First-principles data

HSE gives HfSiO4 (hafnium orthosilicate) (F-43m, #216) (+2.4% uniaxial strain along [110]) a calculated VBM–CBM gap of 6.2 eV. When unstrained HfSiO4 (amorphous) is measured, the band gap is 6.0 eV.
r²SCAN predicts that ordered Ta0.5Nb0.5WCo4 (P3m1, #156) (-3% uniaxial strain along [1-100]) has a N(E) within ~0.4 eV of E_F of 1.371 states/eV per atom, an E(ε) − E(0) of 14.45 meV per atom and a stress along the uniaxial loading direction (positive for tension) of -12.79 GPa.
PBEsol+DMFT predicts that MgHfNi4 (F-43m) has a max. long-lived d moment (PM state) of 0.070 μ_B, a largest instantaneous d-shell magnetic moment of 1.004 μ_B and a quasiparticle mass renormalisation of 1.354.
r²SCAN gives Al2InNSb2 (Cm, #8) a formation energy per atom of -0.3 eV atom⁻¹.
optB88-vdW predicts that Ru2LaSrGe2 (P4mm, #99) (+2.25% shear strain between [100] and [001]) has a N(E) within ~0.2 eV of E_F of 0.735 states/eV per atom.
PBEsol+SOC gives PdErAs (F-43m, #216) (on the lattice of ErPdSb) a total magnetic moment per atom of 0.9 μ_B/atom.
r²SCAN predicts that Mg2BaP2 (I4/mmm, #139) has an atomic volume of 24 Å³/atom.
DFT-LDA predicts that Hg3MnSe4 (P-43m, #215) (no spin) has a calculated VBM–CBM gap of 0.0 eV.
mBEEF predicts that ordered Mg0.5Hg0.25Zn0.25Te (P3m1, #156) has an atomic volume of 33 Å³/atom.
rev-vdW-DF2 gives 3R-molybdenum diselenide (-1% uniaxial strain along [0001]) an electron band mass of 0.59 mₑ. In the lab, MoSe2 (1H monolayer, P63/mmc) shows an electron mass of 0.8 m_e (monolayer, temperature dependence of Shubnikov-de Haas oscillation amplitude).
MN12-SX gives orthorhombic benzene (C6H6) (+0.75% biaxial strain in the (010) plane) a calculated lowest direct bandgap of 5.410 eV. Experimentally, unstrained C6H6 (Pbca) has an optical gap of 4.7 eV (lowest singlet exciton).
SevenNet-l3i5 (machine-learned potential) gives ordered Li0.5Na0.5PbCl3 (R3, #146) a bulk modulus B_0 of 19 GPa.
HSE predicts that CrAu2 (I4/mmm) (+2.4% uniaxial strain along [001]) has a N(E) within ~0.4 eV of E_F of 0.269 states/eV per atom and a max. atomic spin moment m_s of 3.925 μ_B.
GGA-PBEsol gives CaCu4SbAs (Cmmm) (at 3 GPa) a 589 nm reflectivity of 54.92 %, a refractive index n (λ = 589 nm) of 3.161, a 589 nm extinction coefficient of 3.276, a refractive index n (λ = 193 nm) of 1.507 and a 193 nm extinction coefficient of 2.045.
AM05 predicts that RuSr3Se6 (R-3c, #167) (remark: doubtful: it includes the strain energy of another functional's geometry) has a formation energy per atom of -1.1 eV atom⁻¹.
LAK predicts that Ag2CaLi2As2 (R-3m, #166) (+0.75% uniaxial strain along [0001]) has a N(E) within ~0.2 eV of E_F of 0.052 states/eV per atom.